First-principles data

NaLiAu2Pb2Te4 (space group P2) / r2SCAN / hole mass (harmonic mean over directions) 0.515 m_e / highest zone-centre vibration of the computed cell 206.5 cm⁻¹ / energy of mixing from NaAuPbTe2 and LiAuPbTe2 in the P2/c structure 1.081 meV/atom
Ga<sub>3</sub>Os (space group P4<sub>2</sub>/mnm), +1.2% (001) biaxial strain / LDA / calculated band gap 0.61 eV
Sc3Ir2In3 (space group P-62m) / r2SCAN / density 9.084 g/cm³ / mean distance to the nearest neighbour 2.832 Å / lattice constant a 7.493 Å / lattice constant c 3.248 Å / mean distance from the Sc site to its 12 nearest neighbours 3.034 Å
SnScMg<sub>2</sub> (space group P4/mmm) / PBEsol / volume 21.2 Å³ per atom
BaHBrCl (space group Pm) / HSE06 / calculated band gap 6.29 eV
CNb<sub>2</sub> (space group P-3m1) / optB86b-vdW / density of states within about 0.4 eV of the Fermi level 0.523 states/eV per atom
ZnNb<sub>4</sub>SiC<sub>2</sub> (space group P-6m2) / HSEsol / calculated band gap 0.00 eV
Y4AlGa3O12 (space group P-1) / LDA (remark: doubtful: it includes the strain energy of another functional's geometry) / energy of mixing from YGaO3 and YAlO3 in the Pnma structure 4.875 meV/atom
GaAl3P2As2 (space group Pmm2), at 6 GPa / r2SCAN (remark: without LO-TO splitting) / top optical phonon 477 cm⁻¹
ordered In<sub>0.8</sub>Ga<sub>0.2</sub>Sb (space group I-4) / LDA (remark: doubtful: it includes the strain energy of another functional's geometry) / energy of formation -0.08 eV per atom
Al<sub>2</sub>AgCuC<sub>2</sub>O<sub>2</sub>Cl<sub>8</sub> (space group P1), uniaxially strained by +1.5% along [010] / r2SCAN+D3(BJ) / lowest optical phonon at the zone centre (negative if imaginary) 28.13 cm⁻¹
NaGeSb (space group P63mc), +2% biaxial strain in the (0001) plane, other dimensions held / PBEsol / calculated band gap 0.00 eV
ZnHg<sub>3</sub>PbTe<sub>5</sub> (space group R3m), at the lattice parameters of CdHg<sub>3</sub>ZnTe<sub>5</sub> / r2SCAN / mean distance to the nearest neighbour 2.760 Å / mean distance from the Pb site to its 4 nearest neighbours 3.068 Å
Cd<sub>4</sub>BeMgSe<sub>2</sub>Te<sub>4</sub> (space group C2), +2% strain along [010], no Poisson relaxation / r2SCAN / calculated band gap 1.34 eV
Ti<sub>3</sub>C<sub>2</sub>Si (space group P6<sub>3</sub>/mmc) / PET-MAD-S 1.6 (machine-learned potential) / volume 12.1 Å³ per atom [expt.: volume 12.06 Å³/atom (diffraction)]
BaSnPbO3 (space group Cc) / MACE-MPA-0 (machine-learned potential) / transverse speed of sound in a polycrystal 1.571 km/s / elastic Debye temperature 184.0 K